Simulation summary

1. CsRbTlBi (010) surface (space group Imm2), d_slab = 15.7 Å: LDA (remark: doubtful: the gap is so narrow that the bands may be crossed or inverted) calculated smallest direct gap 0.267 eV
2. SnSi₃ (010) surface (space group Imm2), 19.8-Å-thick slab passivated with hydrogen: N12-SX calculated smallest direct gap 1.034 eV
3. SrGaTaO₅ (010) surface (space group C2/c), d_slab = 9.2 Å: HSE calculated smallest direct gap 3.090 eV
4. CaZnOS (calcium zinc oxysulfide) (space group P6₃mc), (112̄0) surface, d_slab = 3.7 Å: HSE calculated smallest direct gap 4.258 eV; vs observed: bulk CaZnOS (P63mc): band gap 3.7 eV (experimental value quoted from Sambrook et al. 2007)